First-principles data

| compound | symmetry | system | functional | remark | result | lab value |
|---|---|---|---|---|---|---|
| NiCuAl₃ | No. 156 | point defect Co(Ni), Co doping level: 16.7% | LAK | doubtful: the k-mesh, or the interpolation on it, may be too coarse | density of states N(E) averaged over approximately EF ± 0.4 eV 0.196 states/eV per atom | - |
| alpha-cristobalite-like CO₂ (101) | - | 9.9 Å thick film | PBE | doubtful | surface formation energy -0.4 J/m2 | - |
| TiGe₂O₆ | No. 21 | - | vdW-DF-cx | - | formation enthalpy -2.1 eV per atom | - |
| YInGa₂Al₄O₁₂ | No. 146 | - | SevenNet-0 (machine-learned potential) | - | aggregate shear-wave velocity VS 3.500 km s⁻¹; elastic Debye temperature θD 536.9 K | - |
| Ga₂BiSe₄ | No. 126 | point defect V(Bi) (q = 0), pure-element reservoirs, 28-atom supercell | PBEsol | - | defect formation enthalpy ΔHf 2.2 eV | - |
| MnFe | - | thin (101)-oriented layer, slab thickness ca. 8 Å, Miller indices {111} referred to the underlying cubic lattice | PBEsol | doubtful | workfunction 5.1 eV | - |
| thortveitite-type Mg₂As₂O₇ | No. 12 | - | PBE+D3(BJ) | doubtful: it includes the strain energy of another functional's geometry | formation enthalpy -1.7 eV per atom | - |
| Bi₂Sb₂Se₃Te₃ | No. 8 | - | PBE+D3(BJ) | - | lattice parameter a 7.285 Å; b 4.206 Å; lattice parameter c 19.58 Å | - |
| ordered Ga₀.₁₂₅Al₀.₈₇₅N | No. 6 | point defect V(N) (q = 0) (site 1 of 8), 32-atom simulation cell | PBEsol | - | average outward displacement of the defect's nearest neighbors -0.024 Å; largest displacement of a host atom 0.037 Å | - |
| Fe₂CoPd | No. 123 | - | PBEsol | - | softest optical mode frequency at q = 0 (negative if unstable) 122.8 1/cm | - |
| ordered Bi₂Se₁.₅Te₁.₅ | No. 8 | - | r2SCAN+D3(BJ) | - | computed largest Eg near the Fermi energy 0.473 eV; computed gap between the highest occupied and lowest unoccupied levels 0.473 eV | - |
| PdAg₃ (100) | No. 139 | 4.1 Å thick film | revPBE | - | workfunction 4.4 eV | - |
| monoclinic GaAlO₃ (001) | No. 12 | 22.2 Å thick film | HSE06@PBE | - | computed electronic band gap 3.7 eV | GaAlO3 (alloy, R-3c): band gap 6.45 eV (film, XPS energy-loss onset) |
| Cu₃In₂AlO₆ | No. 12 | - | revPBE+D3(BJ) | - | me* 0.55 mₑ | - |
| ordered SnS₁.₅Se₀.₅ | No. 8 | - | PBE+D3(BJ) | - | average volume per atom 23 Å^3/atom | - |
| CsCaBr3 | P63/mmc | - | LDA | doubtful: it includes the strain energy of another functional's geometry | formation enthalpy -2.3 eV per atom | - |
| Cs₄Hg₂Te₃S | No. 6 | - | PET-MAD-S 1.6 (machine-learned potential) | - | average volume per atom 46 Å^3/atom | - |
| TiSnSSe3 | Pm | sheet, 2 layers | r2SCAN+rVV10 | - | density of states N(E) averaged over approximately EF ± 0.2 eV 0.181 states/eV per atom | - |
| CsSrBr₃ (100) | No. 62 | 12.6 Å thick film | PBEsol | - | average nearest-neighbour interatomic distance 3.066 Å; slab thickness d between the centres of the outermost atoms 11.07 Å; min. internuclear distance 2.871 Å | - |
| ordered Sn₀.₅Ge₀.₅Se | No. 11 | atomically thin sheet, 2 layers thick | rev-vdW-DF2 | - | average nearest-neighbour interatomic distance 2.643 Å; thickness excluding van der Waals radii 19.85 Å; average layer spacing d_avg 11.36 Å | - |
| Cd₂MoWO₈ | No. 3 | point defect V(O) (q = 0) (site 4 of 4), pure-element reservoirs, 24-atom supercell | PBEsol | - | defect formation enthalpy ΔHf 4.5 eV | - |
| Hf2GeSiO8 | I-4 | Ta substituting for Hf (site 2 of 2), 1 in 4 | PBE | - | lattice parameter a 4.828 Å; lattice parameter c 10.44 Å; average of the 8 shortest interatomic distances from the doping site 2.180 Å; change in average atomic volume -0.767 % | - |
| W₄Re (100) | No. 12 | 19.4 Å thick film | PBE | - | average nearest-neighbour interatomic distance 2.664 Å; slab thickness d between the centres of the outermost atoms 17.76 Å; min. internuclear distance 2.520 Å | - |
| CoFe | R-3m | (11-20) surface, 8.7 Å film | EAM (force field) | - | surface formation energy 2.0 J/m2 | - |
| NbSiC₂ | No. 156 | point defect V(C) (q = 0) (site 4 of 6), 48-atom simulation cell | PBEsol | - | density of states N(E) averaged over approximately EF ± 0.4 eV 0.349 states/eV per atom | - |
| PdAu (101̄0) | No. 166 | 5.7 Å thick film | PBEsol | - | average nearest-neighbour interatomic distance 2.725 Å; slab thickness d between the centres of the outermost atoms 4.850 Å; min. internuclear distance 2.668 Å | - |
| B2 FeRh (110) | No. 221 | 12.6 Å thick film | PBEsol | - | workfunction 4.9 eV | - |
| ordered Sc₀.₅Al₀.₅N (110) | No. 123 | 15.0 Å thick film | r²SCAN | - | surface formation energy 1.1 J/m2 | - |
| Na2CdPb | F-43m | - | SCAN | - | density of states N(E) averaged over approximately EF ± 0.4 eV 0.142 states/eV per atom | - |
| WSSe | - | atomically thin sheet | HSE06 | doubtful | CBM depth below vacuum 3.1 eV | - |
| ordered Mg₀.₅Cd₀.₅Se (112̄0) | No. 156 | 8.6 Å thick film | SCAN | - | CBM depth below vacuum 3.9 eV | - |
| rock-salt GeS | Fm-3m | - | PBE | - | average volume per atom 20 Å^3/atom | GeS (Pnma): volume 20.54 Å³/atom (diffraction) |